1. SiSn in R3̄m, biaxial ε∥ = +2%, (112̄0) plane: PBEsol calculated band gap 0.00 eV
2. GeSe, sheet, uniaxially strained by +3% along a shortest lattice vector: PBE (remark: doubtful: the k-points may have missed a band edge, or a crossing of bands) calculated band gap 0.87 eV
3. Si₂SSe₃ in C2, cell parameters taken from Ge₂SSe₃: HSE06+D3(BJ) calculated band gap 3.35 eV
4. KLaHf₂O₆ in Amm2, under an applied pressure of 8 GPa: revTPSS calculated band gap 3.64 eV
5. MgZn₃S₂Se₂ in P3m1: WC calculated band gap 1.28 eV
6. Pb₃SiC₂ in P3m1: r²SCAN+rVV10 calculated band gap 0.00 eV
7. Sn₃Sb₄ in P6₃/m: SCAN calculated band gap 0.00 eV
8. ZrWTi₂C₄ in R3̄m, +3% biaxial (0001) strain at constant perpendicular cell length: PBEsol calculated band gap 0.00 eV
9. SnSiO₃, sheet: WC calculated band gap 3.76 eV
10. CdZnSSe in P3m1: HSE06@PBE calculated band gap 2.01 eV [expt.: Cd0.5Zn0.5S0.5Se0.5 (wurtzite, P63mc): band gap = 2.45 eV (film, 300 K, optical transmission)]
11. Ge₄SSe₂Te in Pm, +3.38% [100]/[010] shear strain: GW (G₀W₀@PBE) calculated band gap 0.79 eV
12. Cd5HgTe6 in P3m1: LAK calculated band gap 0.85 eV
13. GeScBiTe₄ in I4̄m2: PBEsol calculated band gap 0.00 eV
14. CdGa2GeN4 in I-4, -0.75% biaxial strain in the (001) plane: HSE06@PBE calculated band gap 2.10 eV
15. Ga₂SeS in Pmn2₁: PBE calculated band gap 1.24 eV
16. CdS in P6₃/mmc, under an applied pressure of 3 GPa: PBE0 calculated band gap 2.19 eV [expt.: CdS (hexagonal, P63mc) at ambient pressure: band gap = 2.42 eV]